Calculated properties

| Compound | Space group | Case | Functional | Remark | Result | expt. |
|---|---|---|---|---|---|---|
| RuCuAl2 | P4/mmm | - | PET-OMat-S (machine-learned potential) | - | formation energy -0.52 eV per atom | - |
| NbTa4PtAl2 | Pm | - | r²SCAN+SOC | - | calculated bandgap 0.00 eV | - |
| B2NAs | Cm, No. 8 | - | GFN1-xTB (tight binding) | - | electronic DOS in a window of about ±0.4 eV centered on the Fermi energy 0.188 states/eV per atom | - |
| TiAlV2Pd12 | I4/mmm | - | MACE-MPA-0 (machine-learned potential) | - | lowest zone-center optical phonon frequency (negative if imaginary) 41.62 1/cm | - |
| Hf3Co6B3Si2Ge | Fmm2 | -1.5% biaxial strain in the (001) plane | PET-MAD-S 1.6 (machine-learned potential) | - | atomic volume 11.5 Å^3/atom | - |
| D03 Fe3Ge | - | - | MACE-MPA-0 (machine-learned potential) | - | G_VRH 70.80 GPa; VRH Young's modulus 188.6 GPa; C11 230.6 GPa; C12 164.8 GPa; C44 117.5 GPa; Poisson's ratio from the Hill-averaged bulk and shear moduli 0.332 | - |
| GaIn7Se4S4 | P3m1, No. 156 | 2 GPa | SCAN+rVV10 | - | effective mass of electrons 0.16 m0 | - |
| C46H26Br6N8O12 | P-1, No. 2 | 3 GPa | rVV10 | doubtful | hole effective mass (harmonic mean over directions) 3.101 m0 | - |
| NiMgC2O6 | R-3, No. 148 | - | B3PW91 | - | maximum local spin moment 1.726 μB | - |
| SnCs2Cl2At2 | I4/mmm, No. 139 | 0.5 GPa | r²SCAN | - | effective mass of electrons 0.28 m0 | - |
| C11H15CuCl2N2O2 | P1, No. 1 | - | GW (G0W0@r²SCAN) | - | calculated bandgap 2.61 eV | - |
| InGeP | P3m1 | - | r²SCAN | doubtful | crystallographic density Dx 5.732 g/cm3; minimum nearest-neighbour distance for In 2.862 Å | - |
| post-perovskite Al2O3 | - | 3 GPa | r²SCAN | - | effective mass of electrons 0.38 m0 | - |
| Sn4Ag2Au | C2/m, No. 12 | +3% biaxial strain parallel to (001) | LDA | - | electronic DOS in a window of about ±0.2 eV centered on the Fermi energy 0.429 states/eV per atom | - |
| MnSrSb2 | P4/nmm, No. 129 | +1.5% biaxial strain parallel to (001) | SCAN+rVV10 | - | maximum local spin moment 4.102 μB; strain energy 4.070 meV/atom; average in-plane stress (σxx + σyy)/2 (tensile > 0) 1.520 GPa | unstrained MnSrSb2 (orthorhombic Pnma): ordered moment 4 μB (single crystal, for Mn, 80 K, single-crystal neutron diffraction) |
| Au3K2CsSb2 | R-3m, No. 166 | - | PBEsol | - | incompressibility 22 GPa | - |
| Fe3B2 | P4/mbm, No. 127 | 1.5 GPa | TASK | - | electronic DOS in a window of about ±0.2 eV centered on the Fermi energy 0.365 states/eV per atom; electron spin polarization in an energy window around EF -36.00 %; maximum local spin moment 2.673 μB | - |
| Ga2FeHf | Cmcm, No. 63 | - | r²SCAN+rVV10 | doubtful: it includes the strain energy of another functional's geometry | formation energy -0.33 eV per atom | - |
| Ni4MnCo | Pm, No. 6 | - | r²SCAN | - | formation energy -0.05 eV per atom | - |
| Y2Ag2Cd3 | C2/m | on the lattice of Y2Ag2Al3 | HSE06 | - | calculated bandgap 0.00 eV | - |
| Ge5S3Se6Te | P3m1 | - | rev-vdW-DF2 | - | atomic volume 22.4 Å^3/atom | - |
| ZnSbAs | P3m1, No. 156 | constrained to the HgSbAs lattice | MS0 | doubtful | average band velocity magnitude at EF 8.456 10⁵ m/s | - |
| GeTi2C2Sn | I-4m2, No. 119 | - | HSE06 | - | atomic volume 17.0 Å^3/atom | - |
| C10H2Cl2O2S2 | C2/c, No. 15 | - | r²SCAN+D3(BJ) | - | effective mass of electrons 3.68 m0 | - |
| Pb3SnS4 | C2/c | - | HSE06 | doubtful: the cell may not be fully relaxed | shortest Sn nearest-neighbour distance 2.895 Å; maximum distance from Sn to its first-shell neighbors 2.960 Å | - |
| CuZnPd2Pt4Mg8 | P2/m, No. 10 | - | r²SCAN | - | electronic DOS in a window of about ±0.4 eV centered on the Fermi energy 0.329 states/eV per atom | - |
| PbCuHf | P63/mmc, No. 194 | - | r²SCAN-L | - | atomic volume 19.3 Å^3/atom | - |
| CuAg9 | C2/m, No. 12 | +2% uniaxial deformation along [001], cell otherwise fixed | EAM (force field) | - | strain energy 3.027 meV/atom; uniaxial stress σ (positive in tension) 2.818 GPa | - |
| ZnBa2O3 | P-3m1, No. 164 | - | HSE06 | - | effective mass of electrons 0.37 m0 | - |
| SeO2Cl2 | Fdd2 | at 8 GPa | MACE-MPA-0+D3(BJ) (machine-learned potential) | - | atomic volume 17.4 Å^3/atom | - |
| monoclinic HfO2 | P21/c, No. 14 | -0.75% biaxial strain parallel to (001) | HSE06@PBE | - | calculated minimum direct band gap 5.971 eV | unstrained HfO2 (monoclinic, P21/c): smallest direct gap 5.61 eV (powder, 300 K, diffuse reflectance) |
| Pb5Sr3O8 | I4mm, No. 107 | - | SevenNet-l3i5 (machine-learned potential) | - | formation energy -1.61 eV per atom | - |